Computed values

Within PET-MAD-S 1.6+D3(BJ) (machine-learned potential), KCuH2 in I-42d (remark: without LO-TO splitting) is found to have an ω_max(Γ) of 1705 cm⁻¹.
GeMnRhRu in F-43m, cubic was studied in HSE12 (remark: without LO-TO splitting), where its ω_max(Γ) equals 270 cm⁻¹.
alpha-silver gallium oxide (uniaxial strain ε = +1% along [11-20]) was studied in PET-OMAD-S (machine-learned potential) (remark: without LO-TO splitting), where its ω_max(Γ) equals 638 cm⁻¹. In experiments on unstrained AgGaO2 (3-layer polytype, R-3m), the highest zone-centre phonon is 674 cm⁻¹ (powder, Raman).
Nb4B2SnTe in P-6m2 (+2.4% uniaxial strain along [11-20], other dimensions held) was studied in r2SCAN meta-GGA (remark: without LO-TO splitting), where its ω_max(Γ) equals 611 cm⁻¹.
VNi in P21/m (-0.8% uniaxial strain along [010]) was studied in HSE06 hybrid DFT (remark: without LO-TO splitting), where its ω_max(Γ) equals 315 cm⁻¹.
Within HSE06 hybrid DFT, Cl2FRb in P4/mmm, tetragonal (remark: without LO-TO splitting) is found to have an ω_max(Γ) of 497 cm⁻¹.
CdCuGe2P4 in I-4 was studied in PET-OMat-S (machine-learned potential) (remark: without LO-TO splitting), where its ω_max(Γ) equals 354 cm⁻¹.
Within DFT (PBEsol), AlCaIr2Ta in I-4m2, tetragonal (remark: without LO-TO splitting) is found to have an ω_max(Γ) of 329 cm⁻¹.